Formula	Symmetry	Case	Method	Result	expt.
Na3PaO4	P2/c	-	r2SCAN+rVV10	shear modulus G 38 GPa; Young's modulus of elasticity 96 GPa	-
Ca₃Sc₄O₈	R3̄m, no. 166	(011̄5) face	r2SCAN meta-GGA	surface energy γ 1.02 J m-2	-
Mg₂TiCl₆	P3̄1m, no. 162	-	r2SCAN+U+rVV10	shear modulus G 13 GPa; Young's modulus of elasticity 34 GPa	-
LaYScAlO₆	P2₁, no. 4	-	MPB, on r2SCAN with the gap of HSE06	minimum wavelength for anomalous GVD in a waveguide 533 nm	-
NaHgAsS₄	I4̄, no. 82	-	DD-r2SCANH with spin-orbit coupling	calculated band gap E_g 2.90 eV	-
PtTe	R3̄m, no. 166	-	r2SCAN+D4	mean atomic volume 23.0 Å³/atom	volume 22.65 Å³/atom (diffraction)
La₂MgTiO₆ (lanthanum magnesium titanate)	P2₁/c, no. 14	-	r2SCAN meta-GGA	volumetric mass density 6.06 g/cc; energy above the lowest-energy combination of other phases -29 meV per atom; cohesive energy 6.70 eV per atom	-
Sb₂Te₅	R3̄m, no. 166	-	optB86b-vdW	mean atomic volume 31.8 Å³/atom	-